First-principles data

With GGA-PBEsol, we obtain for Ag2SmGe2 [I4/mmm] ((001) biaxial strain, ε = -1%) a unit-cell parameter a of 4.241 Å, a c-axis length of 10.91 Å, a crystallographic density D_x of 8.656 g cm⁻³, a mean nearest-neighbour (NN) spacing of 2.656 Å, a minimum first-shell distance around Ag of 2.609 Å and a maximum first-shell bond length around silver of 2.609 Å. In the lab, unstrained Ag2SmGe2 (I4/mmm) shows a = 4.226, c = 11.045 Å (powder X-ray diffraction of crushed crystals).